formula	space group	functional	cell volume per atom [Å³/atom]	lab value
tetragonal La3ZrPd12	P4/mmm, No. 123	r2SCAN	17.9	-
melilite-type Ba2MnGe2O7	-	r2SCAN+U	16.7	-
rhombohedral ScSn6Te8	R-3, No. 148	r2SCAN+rVV10	34.3	-
CuGe2P3	Cc	r2SCAN	19.1	-
tetragonal NaTaN2	I-42d, No. 122	r2SCAN	15.6	-
orthorhombic Ba8Sr23IrO32	Pmmm, No. 47	PBE0	18.1	-
orthorhombic CeTh2O6	Immm, No. 71	r2SCAN	14.2	-
chalcopyrite ZnGeSb2	I-42d, No. 122	r2SCAN+rVV10	28.1	-
Ta12Al3C8	P63/mcm	r2SCAN	13.2	-
trigonal Pb3SiO8	P3221, No. 154	r2SCAN	12.5	-
rhombohedral CaMgO2	R-3m, No. 166	r2SCAN	11.5	-
orthorhombic DyAsTe	Pnma, No. 62	optB86b-vdW	24.8	volume 24.71 Å³/atom (153 K, diffraction)